First-principles data

Within r²SCAN, SiI₄ (Pa3̄) is found to have a lattice constant a of 12.306 Å. As measured, it has a = 11.99 Å (cubic, X-ray diffraction).
Within optB86b-vdW, ZrS3 (P21/m) is found to have a lattice constant a of 5.134 Å, a b-axis lattice constant of 3.623 Å, a unit-cell edge length c of 8.994 Å and a lattice angle β of 97.17 degrees. When ZrS3 (P21/m) is measured, a = 5.111, b = 3.618, c = 8.973 Å (powder XRD at room temperature, on the paper's own axes).
Within revTPSS, Na₂CdGe₂Se₆ (Cc) is found to have a lattice constant a of 7.712 Å, a b-axis lattice constant of 13.317 Å, a unit-cell edge length c of 12.199 Å and a lattice angle β of 98.97 degrees.
Within B3LYP, brucite Mg(OH)₂ is found to have a lattice constant a of 3.168 Å and a unit-cell edge length c of 4.952 Å. In experiments on it, a = 3.13, c = 4.74 Å (brucite).
Within r²SCAN, Fe3Al2Si4 (Cmcm) is found to have a lattice constant a of 3.623 Å, a b-axis lattice constant of 12.115 Å and a unit-cell edge length c of 9.970 Å. Measurements on Fe3Al2Si4 (Cmcm) find a = 3.669, b = 12.385, c = 10.147 Å (293 K, diffraction, on the paper's own axes).
Within PBE+D3, Cu (Fm-3m) is found to have a lattice constant a of 3.563 Å. Experimentally, it has a = 3.61 Å (cubic).
Within r2SCAN+D4, CdCl₂ (R3̄m) is found to have a lattice constant a of 3.845 Å and a unit-cell edge length c of 17.636 Å. Measurements on CdCl2 (R-3m) find a = 3.85, c = 17.46 Å (CdCl2 type).
CsSnI₃ (Pnma) was studied in optB88-vdW (remark: it relaxed far from the starting structure), where its lattice constant a equals 8.973 Å, its b-axis lattice constant equals 12.410 Å and its unit-cell edge length c equals 8.288 Å. In experiments on it, a = 10.35, b = 4.763, c = 17.684 Å (300 K, X-ray diffraction, on the paper's own axes).